Calculated properties

compound	space group	case	theory	remark	result	experiment
Mg2Au2Ga	P4/mbm	-	PET-MAD-S 1.6 (machine-learned potential)	-	formation energy per atom -0.44 eV/atom	-
Ir4Zn3Si	I4/mmm	-	MS1	-	volume 13.1 Å³ per atom	-
C18H8N4O2	C2/m	+1% uniaxial strain parallel to [100]	DD-PBE0	-	calculated VBM–CBM gap 3.73 eV	-
TaSi3CGe3	P3m1	-	rSCAN	-	density of electronic states g(E) within roughly 0.2 eV on either side of the Fermi level 0.265 states/eV per atom	-
Ta5Ni	Cmmm	-	EAM (force field)	-	Voigt–Reuss–Hill shear modulus 46.76 GPa; E_VRH 127.9 GPa; energy relative to the P4/mmm phase 23.62 meV/atom; Poisson's ratio from the Hill-averaged bulk and shear moduli 0.368; longitudinal sound speed in the polycrystalline material 3.757 km s⁻¹; aggregate shear-wave velocity V_S 1.719 km s⁻¹	-
Ba2NiCuAs2	P-6m2	-	MACE-MPA-0 (machine-learned potential)	-	Voigt–Reuss–Hill shear modulus 34.23 GPa; E_VRH 84.19 GPa; elastic modulus C11 106.6 GPa; elastic modulus C12 33.13 GPa; elastic modulus C13 27.33 GPa; elastic modulus C33 83.09 GPa	-
CrMn2Cu	Fm-3m	-	MS-B86bl	doubtful	formation energy per atom 0.03 eV/atom	-
Cu5Co6Ga	Cmmm	-	SOGGA	-	density of electronic states g(E) within roughly 0.4 eV on either side of the Fermi level 1.137 states/eV per atom; spin polarisation of the electronic states near the Fermi level -71.40 %; maximum site-projected spin moment 1.550 μ_B	-
Pb2ZnS2Se	Cmc21	-	GLLB-SC	-	calculated VBM–CBM gap 2.11 eV	-
W3Se4Te2	Cm	at 4.5 GPa	DFT (LDA)	-	density of electronic states g(E) within roughly 0.2 eV on either side of the Fermi level 0.450 states/eV per atom	-
CsSrBr3	P4/mbm	-	DFT-PBEsol	-	onset energy of strong light absorption (abs. coeff. 10/μm) 5.308 eV; spectral reflectance at 589 nm 8.952 %; n at 589 nm 1.854; k (589 nm) 0.000; n at 193 nm 2.208; k (193 nm) 1.269	-
IrTeBr	Pmmn	-	r2SCAN-L	doubtful: it includes the strain energy of another functional's geometry	formation energy per atom -0.37 eV/atom	-
MgBe2Zn2S5	R3m	R3m ordered phase, 10% dissimilar pairs	DFT-r2SCAN	-	volume 18.0 Å³ per atom	-
polydymite (Ni3S4)	-	at p = 4 GPa	DFT-r2SCAN	-	unit-cell edge length a 9.295 Å; crystallographic density D_x 5.034 g/cc; average nearest-neighbor distance ⟨d_NN⟩ 2.173 Å; shortest S nearest-neighbour distance 2.141 Å; longest S–X distance (X = first-shell neighbor) 2.252 Å; volume change -2.895 %	Ni3S4 (Fd-3m) at ambient pressure: density 4.7 g/cm³; Ni3S4 (cF56, Fd-3m) at ambient pressure: a = 9.47 Å
Cu3Au-type Ni3Sn	-	(001) biaxial strain, ε = -1%	PBEsol+SOC	-	average band velocity magnitude at E_F 1.479 10⁵ m/s	-
tetragonal TaRu	-	-1.5% uniaxial strain parallel to [001]	PET-OMat-S (machine-learned potential)	-	strain energy per atom 2.261 meV/atom; uniaxial stress (tension positive) -2.876 GPa	-
Cu2SiSe2Te	Imm2	-	DFT-HSE06	-	calculated VBM–CBM gap 0.99 eV	-
Bi2O2Se	I4/mmm	+0.75% uniaxial strain parallel to [100]	LAK	-	hole effective mass (harmonic mean over directions) 0.563 m_e; strain energy per atom 0.382 meV/atom; uniaxial stress (tension positive) 0.917 GPa	unstrained Bi2O2Se (I4/mmm): hole mass 0.3 m_e (single crystal, transverse, ARPES)
Cs3Au2Cl3IBr	I-4m2	-	DFT-r2SCAN	-	hole effective mass (harmonic mean over directions) 0.834 m_e	-
ZrCrSe4	P2/m	-	OFR2	doubtful: it includes the strain energy of another functional's geometry	formation energy per atom -0.97 eV/atom	-
Ta2TiSiC4	P3m1	-	optB86b-vdW	-	density of electronic states g(E) within roughly 0.2 eV on either side of the Fermi level 0.479 states/eV per atom	-
Mg4Pd3Cu	Pmmm	-	HSE12s	-	calculated VBM–CBM gap 0.00 eV	-
Mn2IrCo2PdAl2	Imma	-	DFT-PBEsol	-	density of electronic states g(E) within roughly 0.4 eV on either side of the Fermi level 0.451 states/eV per atom; spin polarisation of the electronic states near the Fermi level 40.92 %; maximum site-projected spin moment 3.240 μ_B; ΔE relative to the P-4m2 configuration 34.34 meV/atom	-
beta-MgMoO4	-	(001) biaxial strain, ε = -1.5%	PET-OMAD-S (machine-learned potential)	-	volume 13.2 Å³ per atom	unstrained MgMoO4 (C2/m): volume 13.23 Å³/atom (293 K, diffraction)